* MgHg2ZnSe4 (R3m): HISS bulk modulus 57 GPa
* BaPbC4N4S4 (C2): PBEsol bulk modulus 23 GPa
* Ti2ZnPb (P4/mmm): HSE06 bulk modulus 109 GPa
* ZrTiAs2 (P63mc): SevenNet-l3i5 (machine-learned potential) bulk modulus 109 GPa
* TiVW2N2 (Imm2): PBEsol bulk modulus 293 GPa
* TaZr2Ge6 (C222): PBEsol bulk modulus 138 GPa
* Sc4Ti4SiGe3 (I4mm): PBEsol bulk modulus 106 GPa
* AuInGa2 (P4/mmm): PBEsol bulk modulus 64 GPa
* Ga4PAsSb2 (Pmm2): PET-OMat-S (machine-learned potential) bulk modulus 54 GPa
* CuMg3Zn2 (Amm2): HSE06 bulk modulus 45 GPa
* CuAlSiSe4 (I-4): PET-OMat-S (machine-learned potential) bulk modulus 41 GPa
* BaMoO4 (I41/amd): PBEsol bulk modulus 57 GPa [measured: BaMoO4 (scheelite, I41/a): bulk modulus = 56 GPa (high-pressure synchrotron powder X-ray diffraction)]
* YPdP (P63/mmc): HSE06 bulk modulus 122 GPa
* ZrPt3S8 (P-3m1): LDA bulk modulus 50 GPa
* WPd2Ag (P4/mmm): HSE06 bulk modulus 177 GPa
* BeO (P42/mnm): r²SCAN bulk modulus 209 GPa [measured: BeO (wurtzite, P63mc): bulk modulus = 220.1 GPa]